evGW@r²SCAN gives ordered In$_{0.4}$Ga$_{0.2}$Al$_{0.4}$P (No. 119) a theoretical band gap of 2.39 eV.

TPSS gives Sc3Co2Al4 (P-6) (no spin) a theoretical band gap of 0.00 eV.

r2SCAN gives Sr2Au2Bi (P4/mbm) a theoretical band gap of 0.00 eV.

LDA gives C$_8$H$_{16}$N$_2$O$_8$S$_2$ (No. 2) (at 4 GPa) a theoretical band gap of 2.71 eV.

PBEsol+SOC gives Y3FeAl5 (P-62m) (remark: not the ground state) a theoretical band gap of 0.00 eV.

PBEsol predicts that HfV2SiC4 (P3m1) (at 4 GPa) has a theoretical band gap of 0.00 eV.

LDA predicts that Sc$_4$C$_3$ (No. 220) (+1.5% biaxial strain parallel to (001)) has a theoretical band gap of 0.33 eV.

PBEsol gives ordered InTe$_{0.5}$S$_{0.5}$ (No. 46) ((001) biaxial strain, ε$_∥$ = +2.4%, ε$_⊥$ = 0) a theoretical band gap of 0.00 eV.

mBJ predicts that PbHfSn$_2$O$_6$ (No. 99) has a theoretical band gap of 2.61 eV.

HSE06 gives ordered RbMg$_{0.5}$Cd$_{0.5}$F$_3$ (No. 225) a theoretical band gap of 7.14 eV.

WC gives AuNi$_3$O (No. 221) a theoretical band gap of 0.00 eV.

HSE06 gives Sc4AsSe3 (Cmmm) (+3% uniaxial strain along [010]) a theoretical band gap of 0.00 eV.

DD-r²SCANH predicts that tetragonal SiS$_2$ (No. 122) (+1.2% shear, axes [110] and [001]) has a theoretical band gap of 4.96 eV.

LDA gives FeI$_3$ (No. 12) a theoretical band gap of 0.00 eV.

LDA predicts that Pt$_2$TiS$_6$ (No. 162) has a theoretical band gap of 0.59 eV.

HSE06+D3(BJ) predicts that V$_2$NbSe$_4$Te$_2$ (No. 156) has a theoretical band gap of 0.00 eV.

HSE06 gives ordered Mg$_{0.125}$Cd$_{0.5}$Zn$_{0.375}$Se (No. 156) (in the MgCd$_4$Zn$_3$S$_8$ lattice) a theoretical band gap of 1.98 eV.

HSE06+D3 predicts that WSe$_2$ (No. 187) ((0001) biaxial strain, ε$_∥$ = +3%, ε$_⊥$ = 0) has a theoretical band gap of 1.29 eV. In experiments on unstrained WSe2 (2H, P63/mmc), the band gap is 1.3 eV (time-resolved ARPES).

HSE06 gives SnAgNi$_2$ (No. 40) a theoretical band gap of 0.00 eV.

mBEEF predicts that CdIn4Sb4Se (R3m) has a theoretical band gap of 0.00 eV.

HSEsol predicts that Ru3Mo4 (I4/mmm) has a theoretical band gap of 0.00 eV.

HSEsol+SOC gives C$_4$H$_4$AlI$_3$N$_2$ (No. 2) (in the C$_4$H$_4$GaI$_3$N$_2$ lattice) a theoretical band gap of 3.00 eV.

HSE06 gives AuCuK$_2$Cl$_6$ (No. 139) (+1.5% biaxial strain parallel to (001)) a theoretical band gap of 1.31 eV.

vdW-DF-cx gives NbMgSr$_2$O$_6$ (No. 12) (-3% biaxial strain parallel to (001)) a theoretical band gap of 0.00 eV.